{"formula": "B2 RuAl", "sg": "Pm-3m", "xc": "PBEsol", "density of electronic states g(E) within roughly 0.4 eV on either side of the Fermi level [states/eV per atom]": 0.739}
{"formula": "RuPd", "sg": "No. 123", "xc": "PW91", "density of electronic states g(E) within roughly 0.4 eV on either side of the Fermi level [states/eV per atom]": 1.393}
{"formula": "LiMg", "sg": "P4/mmm", "case": "1 + 1 superlattice", "xc": "PW91", "density of electronic states g(E) within roughly 0.4 eV on either side of the Fermi level [states/eV per atom]": 0.413, "direction-averaged Drude plasma frequency [eV]": 6.983, "unscreened plasma energy in the basal plane [eV]": 6.962, "intraband plasma frequency ωp (E ∥ c) [eV]": 7.025, "(ρλ)_avg over directions [10⁻¹⁶ Ω m²]": 9.868, "bulk resistivity × MFP, basal plane [10⁻¹⁶ Ω m²]": 9.967}
{"formula": "face-centered cubic Ba", "xc": "PBE", "density of electronic states g(E) within roughly 0.4 eV on either side of the Fermi level [states/eV per atom]": 1.754, "ΔE vs. BCC [meV atom⁻¹]": 16.26}
{"formula": "LiAg", "sg": "No. 129", "case": "2 + 2 superlattice", "xc": "PBEsol", "density of electronic states g(E) within roughly 0.4 eV on either side of the Fermi level [states/eV per atom]": 0.305, "direction-averaged Drude plasma frequency [eV]": 6.319, "unscreened plasma energy in the basal plane [eV]": 6.615, "intraband plasma frequency ωp (E ∥ c) [eV]": 5.683, "(ρλ)_avg over directions [10⁻¹⁶ Ω m²]": 11.73, "bulk resistivity × MFP, basal plane [10⁻¹⁶ Ω m²]": 10.78}
{"formula": "CuIr₃", "sg": "No. 221", "xc": "RPBE", "density of electronic states g(E) within roughly 0.4 eV on either side of the Fermi level [states/eV per atom]": 1.363}
{"formula": "pyrite-type NiAs2", "sg": "Pa-3", "xc": "PBEsol", "density of electronic states g(E) within roughly 0.4 eV on either side of the Fermi level [states/eV per atom]": 0.284}
{"formula": "Bi", "sg": "P63/mmc", "xc": "PBE", "density of electronic states g(E) within roughly 0.4 eV on either side of the Fermi level [states/eV per atom]": 0.650, "energy per atom referenced to the R3̄m structure [meV atom⁻¹]": 142.7}
{"formula": "rock-salt HfC", "sg": "Fm-3m", "xc": "PBE", "density of electronic states g(E) within roughly 0.4 eV on either side of the Fermi level [states/eV per atom]": 0.147}
{"formula": "ordered Hf₀.₅Zr₀.₅Ni₂Si₂", "sg": "No. 65", "xc": "LDA", "density of electronic states g(E) within roughly 0.4 eV on either side of the Fermi level [states/eV per atom]": 0.564}
{"formula": "rutile WO2", "sg": "P42/mnm", "xc": "LAK", "density of electronic states g(E) within roughly 0.4 eV on either side of the Fermi level [states/eV per atom]": 0.278}
{"formula": "HfTaC2", "sg": "P4/mmm", "xc": "PBEsol", "density of electronic states g(E) within roughly 0.4 eV on either side of the Fermi level [states/eV per atom]": 0.259, "arithmetic mean of the Voigt and Reuss shear moduli [GPa]": 216.2, "VRH Young's modulus [GPa]": 523.2, "frequency of the highest optical mode at Γ in the computed cell [cm^-1]": 639.1, "Poisson's ratio (Voigt–Reuss–Hill average)": 0.210, "polycrystalline longitudinal elastic wave velocity vl [km s⁻¹]": 6.526, "expt.": "HfTaC2 (alloy, Fm-3m): Young's modulus 523.8 GPa"}
{"formula": "rock-salt TiC", "xc": "SCAN", "density of electronic states g(E) within roughly 0.4 eV on either side of the Fermi level [states/eV per atom]": 0.138}
{"formula": "Mg₂Pb", "sg": "No. 225", "xc": "AM05", "density of electronic states g(E) within roughly 0.4 eV on either side of the Fermi level [states/eV per atom]": 0.117}
{"formula": "ZrTa₃C₄", "sg": "No. 221", "xc": "PBEsol", "density of electronic states g(E) within roughly 0.4 eV on either side of the Fermi level [states/eV per atom]": 0.299, "arithmetic mean of the Voigt and Reuss shear moduli [GPa]": 225.6, "VRH Young's modulus [GPa]": 547.2, "frequency of the highest optical mode at Γ in the computed cell [cm^-1]": 664.7, "ΔH_mix relative to ZrC (Fm3̄m) and TaC (Fm3̄m) [meV atom⁻¹]": -7.368, "Poisson's ratio (Voigt–Reuss–Hill average)": 0.213}
{"formula": "Mg₆CdIn", "sg": "No. 187", "xc": "r²SCAN", "density of electronic states g(E) within roughly 0.4 eV on either side of the Fermi level [states/eV per atom]": 0.356, "ΔH_mix relative to Mg₃Cd (P63/mmc) and Mg₃In (P63/mmc) [meV atom⁻¹]": 4.638}
{"formula": "face-centered cubic Hf", "xc": "LAK", "density of electronic states g(E) within roughly 0.4 eV on either side of the Fermi level [states/eV per atom]": 1.259}
{"formula": "B2 OsAl", "xc": "WC", "density of electronic states g(E) within roughly 0.4 eV on either side of the Fermi level [states/eV per atom]": 0.669}
{"formula": "MgPbS2", "sg": "P4/mmm", "xc": "PBE", "density of electronic states g(E) within roughly 0.4 eV on either side of the Fermi level [states/eV per atom]": 0.034}
{"formula": "Mg5Al3", "sg": "Amm2", "xc": "PBEsol", "density of electronic states g(E) within roughly 0.4 eV on either side of the Fermi level [states/eV per atom]": 0.419, "frequency of the highest optical mode at Γ in the computed cell [cm^-1]": 297.9}
{"formula": "MgAgSb", "sg": "F-43m", "xc": "PBEsol", "density of electronic states g(E) within roughly 0.4 eV on either side of the Fermi level [states/eV per atom]": 0.161, "arithmetic mean of the Voigt and Reuss shear moduli [GPa]": 19.59, "VRH Young's modulus [GPa]": 53.59, "elastic stiffness constant C11 [GPa]": 79.42, "elastic stiffness constant C12 [GPa]": 61.49, "elastic stiffness constant C44 [GPa]": 32.83, "expt.": "MgAgSb (I-4c2): Young's modulus 55 GPa (polycrystal, nanostructure, indentation)"}
{"formula": "ScNi", "sg": "Pm-3m", "xc": "LDA", "density of electronic states g(E) within roughly 0.4 eV on either side of the Fermi level [states/eV per atom]": 0.671}
{"formula": "fcc La", "sg": "No. 225", "xc": "r2SCAN+D4", "density of electronic states g(E) within roughly 0.4 eV on either side of the Fermi level [states/eV per atom]": 1.622}
{"formula": "B2 VRu", "sg": "Pm-3m", "xc": "r²SCAN", "remark": "doubtful", "density of electronic states g(E) within roughly 0.4 eV on either side of the Fermi level [states/eV per atom]": 1.358}
{"formula": "hexagonal close-packed Na", "xc": "LDA", "density of electronic states g(E) within roughly 0.4 eV on either side of the Fermi level [states/eV per atom]": 0.439, "arithmetic mean of the Voigt and Reuss shear moduli [GPa]": 3.33, "VRH Young's modulus [GPa]": 8.89, "ΔE vs. BCC [meV atom⁻¹]": -0.52, "Poisson's ratio (Voigt–Reuss–Hill average)": 0.337, "polycrystalline longitudinal elastic wave velocity vl [km s⁻¹]": 3.439, "expt.": "Na (bcc, Im-3m): shear modulus 2.53 GPa (298 K), Young's modulus 6.79 GPa, Poisson's ratio 0.315 (90 K); Na (cubic, Im-3m): longitudinal speed of sound 3.181 km/s (0 K)"}
{"formula": "AuGa₂", "sg": "No. 225", "xc": "PBE", "density of electronic states g(E) within roughly 0.4 eV on either side of the Fermi level [states/eV per atom]": 0.301}
{"formula": "rock-salt ScSe", "sg": "No. 225", "xc": "revPBE", "density of electronic states g(E) within roughly 0.4 eV on either side of the Fermi level [states/eV per atom]": 0.585}
{"formula": "TiNbC2", "sg": "P4/mmm", "xc": "PBE", "density of electronic states g(E) within roughly 0.4 eV on either side of the Fermi level [states/eV per atom]": 0.322, "ΔH_mix relative to TiC (Fm3̄m) and NbC (Fm3̄m) [meV atom⁻¹]": -31.91}
{"formula": "ordered Na₀.₇₅Li₀.₂₅", "sg": "No. 225", "xc": "PBE", "density of electronic states g(E) within roughly 0.4 eV on either side of the Fermi level [states/eV per atom]": 0.470, "arithmetic mean of the Voigt and Reuss shear moduli [GPa]": 3.21, "VRH Young's modulus [GPa]": 8.66, "frequency of the highest optical mode at Γ in the computed cell [cm^-1]": 185.5, "alloy formation energy referenced to the Im3̄m phases of lithium and sodium [meV atom⁻¹]": 36.66, "Poisson's ratio (Voigt–Reuss–Hill average)": 0.348}
{"formula": "RuRhAl2", "sg": "P4/mmm", "case": "1 + 1 superlattice", "xc": "revPBE", "remark": "doubtful", "density of electronic states g(E) within roughly 0.4 eV on either side of the Fermi level [states/eV per atom]": 0.426}
{"formula": "ullmannite-type PdSbS", "sg": "No. 198", "xc": "PBEsol", "density of electronic states g(E) within roughly 0.4 eV on either side of the Fermi level [states/eV per atom]": 0.406, "arithmetic mean of the Voigt and Reuss shear moduli [GPa]": 38.70, "VRH Young's modulus [GPa]": 103.5, "elastic stiffness constant C11 [GPa]": 174.2, "elastic stiffness constant C12 [GPa]": 72.19, "elastic stiffness constant C44 [GPa]": 32.13}
{"formula": "Pt", "sg": "Fm-3m", "xc": "r2SCAN+rVV10", "density of electronic states g(E) within roughly 0.4 eV on either side of the Fermi level [states/eV per atom]": 1.452}